DFT results

crystal, space group, case, experiment, method, remark, result
CuTe2Cl, -, "nanosheet, biaxial strain ε∥ = +2.4%", -, HSE06+D3(BJ), -, computed electronic band gap 1.99 eV
orthorhombic B2NSb, Amm2, -, -, DFT-r2SCAN, doubtful: it includes the strain energy of another functional's geometry, ΔEf 0.58 eV/atom
cubic Cs2PdF6, Fm-3m, -, -, SevenNet-0+D3(BJ) (machine-learned potential), -, lowest optical phonon frequency at Γ (imaginary shown as negative) 59.42 1/cm
rhombohedral Sr2Zn4TlIn, R-3m, -, -, PET-OMAD-S (machine-learned potential), -, lowest optical phonon frequency at Γ (imaginary shown as negative) 51.58 1/cm
tetragonal Re2OsB2, P4/mbm, -, -, DFT-r2SCAN, -, electronic density of states near the Fermi level (within about 0.2 eV) 0.523 states/eV per atom
tetragonal In3GaP4, I-42m, -, "In0.75Ga0.25P (P63mc): band gap = 1.6 eV (nanostructure, 10 K, photoluminescence assigned to band-to-band emission)", DFT-r2SCAN, -, computed electronic band gap 0.00 eV
cubic CdZnGa4O8, F-43m, +1% [001] uniaxial strain, -, PET-OMAD-S (machine-learned potential), -, volume 11.0 A^3/atom
Föppl-structure dilithium peroxide, -, "(0001) plane strained biaxially by +1.5%, remaining dimensions unchanged", -, DFT-PBEsol, -, effective mass of electrons 0.91 m_e